## PdPt3Se8 (C2/m, #12)
r²SCAN+D3(BJ) results
ρ: 8.173 g/cm³
average nearest-neighbor distance: 2.506 angstrom

## Ba5Sb2OS (P4/mmm, #123)
HSE results
calculated smallest direct gap: 1.167 eV

## In2AuSc3 (P4/mmm, #123)
GGA-PBEsol results
softest optical mode frequency at q = 0 (negative if unstable): 62.35 cm-1

## In2Cu2NiAuHf2 (P-4m2, #115)
r²SCAN results
mean density of states in a window of roughly ±0.2 eV centred on E_F: 0.213 states/eV per atom
G_VRH: 50.80 GPa
Young's modulus E in the Hill approximation: 136.4 GPa
elastic tensor component C11: 230.9 GPa
elastic tensor component C12: 73.10 GPa
elastic tensor component C13: 130.3 GPa

## GaInSc2N4 (Ima2, #46)
PET-MAD-S 1.6+D3(BJ) (machine-learned potential) results
V/N: 14 Å3/atom

## MgY2 (I4/mmm), +2.25% biaxial strain in the (100) plane
MEAM (force field) results
V/N: 30 Å3/atom

## Co3FeSc2 (R-3m, #166), (0001) in-plane biaxial strain of +1.6%
MACE-MPA-0 (machine-learned potential) results
strain energy per atom: 4.331 meV per atom
mean in-plane stress (negative in compression): 3.016 GPa

## Sn2Co2Ca (I4/mmm, #139)
HSE results
softest optical mode frequency at q = 0 (negative if unstable): 101.0 cm-1

## WTaSi3C5 (P3m1, #156)
RPA@PBEsol results
remark: doubtful: it includes the strain energy of another functional's geometry
enthalpy of formation: 0.0 eV per atom

## PtPdZr2Ge2 (Pmc21, #26)
rev-vdW-DF2 results
mean density of states in a window of roughly ±0.4 eV centred on E_F: 0.299 states/eV per atom

## In3PAs2 (P4/mmm)
RPA@r²SCAN results
enthalpy of formation: 0.2 eV per atom

## Zn2HgSnTe2Se2 (P1, #1)
MACE-MPA-0 (machine-learned potential) results
enthalpy of formation: -0.4 eV per atom

## Ga2AlN3 (Cmc21, #36)
HSE06@PBE results
calculated smallest direct gap: 4.013 eV
experiment: Ga2AlN3 (alloy, P63mc): band gap = 4.09 eV (film, photoluminescence peak)

## PtReS2Se2 (Cm, #8)
r²SCAN+D3(BJ) results
mean density of states in a window of roughly ±0.2 eV centred on E_F: 0.617 states/eV per atom

## NaHg2GaS4 (Ama2)
PET-OMat-S (machine-learned potential) results
enthalpy of formation: -0.5 eV per atom

## Hg2Cd2STe3 (P3m1, #156)
Stillinger-Weber (force field) results
bulk elastic modulus: 47 GPa